Simulation summary

r2SCAN+rVV10 gives 2H-SnS2 (P-3m1) a calculated least direct gap of 2.20 eV and a calculated band gap with spin-orbit coupling of 1.73 eV. Experimentally, SnS2 (P-3m1) has a smallest direct gap of 2.88 eV (optical measurement) and a band gap of 2.22 eV (CdI2 type, single crystal, 300 K, indirect, allowed transitions, optical absorption). DFT (r2SCAN) gives double perovskite O6Sr2TaY a calculated least direct gap of 4.46 eV and a calculated band gap with spin-orbit coupling of 4.38 eV. Measurements on it find a band gap of 4.7 eV (powder, diffuse reflectance) and an optical gap of 4.7 eV (at room temperature, from the onset of optical absorption). r2SCAN+rVV10 predicts that Nb2S9 (P-1) has a calculated least direct gap of 1.39 eV. r2SCAN+rVV10 gives Ag2SSe2Sn (Cmc21) a calculated least direct gap of 0.32 eV and a calculated band gap with spin-orbit coupling of 0.22 eV. r2SCAN+rVV10 gives Ag2CdS4Sn (Pc) a calculated least direct gap of 0.89 eV and a calculated band gap with spin-orbit coupling of 0.87 eV. hybrid DFT (HSE06) gives a random substitutional alloy of Y0.246Ho0.754N (Fm-3m) (remark: 4f levels left out) a calculated least direct gap of 1.41 eV and a calculated gap bowing of -0.01 eV. DFT (r2SCAN) predicts that M-Nb2O5 (I4/mmm) has a calculated least direct gap of 2.41 eV. Experimentally, Nb2O5 (orthorhombic T-phase, Pbam) has a band gap of 3.42 eV (powder, UV-vis spectroscopy). r2SCAN+rVV10 gives GaH2P3O10·2H2O (P2/c) a calculated least direct gap of 6.15 eV. DFT (r2SCAN) predicts that Cu6S8Se4Sn3Zn3 (Cm) has a calculated least direct gap of 0.19 eV and a calculated band gap with spin-orbit coupling of 0.19 eV. DFT (r2SCAN) predicts that columbite-type MgO6V2 has a calculated least direct gap of 2.53 eV. r2SCAN+U predicts that Bi4CoAl7O18 (P2) has a calculated least direct gap of 2.98 eV, a calculated band gap with spin-orbit coupling of 2.81 eV and a calculated least direct gap with spin-orbit coupling of 2.86 eV. DFT (r2SCAN) predicts that S2Sc2Se (Immm) has a calculated least direct gap of 1.91 eV. hybrid DFT (HSE06) predicts that a random substitutional alloy of Ge0.943Pb0.057Te (R3m) has a calculated least direct gap of 1.02 eV and a calculated gap bowing of -0.27 eV. DFT (r2SCAN) predicts that AgAlSe4Zn2 (I-42m) has a calculated least direct gap of 1.66 eV. DFT (r2SCAN) predicts that Ca7N9NbSi2 (P21/m) has a calculated least direct gap of 2.41 eV. DFT (r2SCAN) predicts that Cu2CoGeS4 (I-42m) has a calculated least direct gap of 0.77 eV. r2SCAN+rVV10 gives BaGeS3 (P21/c) a calculated least direct gap of 2.89 eV. r2SCAN+U gives BFe2O4 (P21/c) a calculated least direct gap of 0.96 eV. r2SCAN+U gives As2Mn2O7 (C2/m) a calculated least direct gap of 2.41 eV. r2SCAN+U+rVV10 predicts that Br2CoF2Tl2 (C2/m) has a calculated least direct gap of 3.05 eV and a calculated band gap with spin-orbit coupling of 2.92 eV. r2SCAN+rVV10 predicts that orthorhombic CuGeO3 has a calculated least direct gap of 1.96 eV. Experimentally, CuGeO3 (dehydrated dioptase type, R-3) has a band gap of 3.47 eV (powder, 300 K, UV-VIS reflectance).